r²SCAN+D3(BJ) gives As4S4TeSe [Imm2] (+1.5% uniaxial strain along [100]) a volume of 28.7 Å³ per atom.
LDA gives ScZrRu3Ni3 [P-4m2] (external pressure of 5 GPa) a volume of 13.0 Å³ per atom.
SevenNet-0 (machine-learned potential) gives TiCoNiSi6 [P3m1] (+2% uniaxial strain along [1-100]) a volume of 14.3 Å³ per atom.
vdW-DF2 gives InF3 [Pm-3m] a volume of 19.3 Å³ per atom. Experimentally, InF3 (R-3c) has a volume of 15.19 Å³/atom (diffraction).
PBEsol predicts that RuIrCo2 [P4/mmm] has a volume of 11.9 Å³ per atom.
PBE gives CoNiSn2 [Pmm2] ([100] axis strained uniaxially by +2.4%) a volume of 16.8 Å³ per atom.
PBE predicts that RuCoNi2B4 [Pm] has a volume of 8.5 Å³ per atom.
PBE gives CaPbTi2O5S [Amm2] (external pressure of 10 GPa) a volume of 13.7 Å³ per atom.
MACE-MPA-0 (machine-learned potential) predicts that Ta2W3N5 [Cm] (biaxially strained by -1.5% in the (010) plane) has a volume of 10.1 Å³ per atom.
MACE-MPA-0+D3(BJ) (machine-learned potential) predicts that Sn3GeSi2N8 [Imm2] has a volume of 11.0 Å³ per atom.
rev-vdW-DF2 gives Ge2SSe [Pmn21] (-0.8% biaxial strain in the (010) plane) a volume of 22.0 Å³ per atom.
r²SCAN+D3(BJ) gives Nb4S3Se4Te [P3m1] a volume of 21.7 Å³ per atom.
r²SCAN+rVV10 predicts that ordered Sn0.3Si0.7 [R3m] (biaxially strained by -1.6% in the (0001) plane) has a volume of 23.5 Å³ per atom.
r²SCAN gives InGa2N3 [C222] a volume of 12.7 Å³ per atom.
PBEsol predicts that HfTaNb4N6 [Pm] (-2.4% uniaxial strain along [010]) (remark: doubtful: it relaxed to a cell whose proportions differ from the given one's by over 8%) has a volume of 10.4 Å³ per atom.
PBEsol predicts that Y2CdSe4 [P3m1] (external pressure of 1.5 GPa) has a volume of 31.7 Å³ per atom.
PET-OMat-S (machine-learned potential) predicts that CuBiSbCl [R3m] (at 1 GPa) has a volume of 29.9 Å³ per atom.
PBEsol gives TaMnGe4 [C2/m] a volume of 14.8 Å³ per atom.
PBE predicts that AuCuSn8 [C222] has a volume of 25.5 Å³ per atom.
MACE-MPA-0 (machine-learned potential) predicts that MnFeNi6 [P4/mmm] ([001] axis strained uniaxially by +1.2%) has a volume of 11.3 Å³ per atom.
PET-OMAD-S (machine-learned potential) predicts that NbTi2VSi4 [Pmmm] has a volume of 14.2 Å³ per atom.
PBEsol gives CaMg4Y [F-43m] a volume of 26.3 Å³ per atom.
PBE+D3 gives CuBiO3 [R-3c] (external pressure of 6 GPa) a volume of 13.0 Å³ per atom.
PBEsol gives ScBAlN3 [P3m1] a volume of 10.1 Å³ per atom.
PBE gives MnAl [Pm-3m] a volume of 12.8 Å³ per atom.
PBE+D3(BJ) gives AsVSe4 [P-6m2] a volume of 20.9 Å³ per atom.
rVV10 gives GaN [P63/mmc] (external pressure of 3 GPa) a volume of 14.7 Å³ per atom. Experimentally, GaN (P63mc) at ambient pressure has a volume of 11.52 Å³/atom (diffraction).
PET-OMat-S (machine-learned potential) gives TaGeSi [I4mm] a volume of 15.6 Å³ per atom.
PBEsol predicts that ReO3-type FeF3 [Pm-3m] has a volume of 14.4 Å³ per atom. When FeF3 (R-3c) is measured, the volume is 12.98 Å³/atom (diffraction).
PBE predicts that Sc4InAlN6 [C2/m] ([001] axis strained uniaxially by -2%) has a volume of 11.1 Å³ per atom.
CHGNet 0.3.0 (machine-learned potential) predicts that BaSrHfTiO6 [F-43m] (external pressure of 20 GPa) has a volume of 12.3 Å³ per atom.
vdW-DF2 gives Co2NiSi6 [I4/mmm] (+0.8% biaxial strain in the (110) plane) a volume of 14.2 Å³ per atom.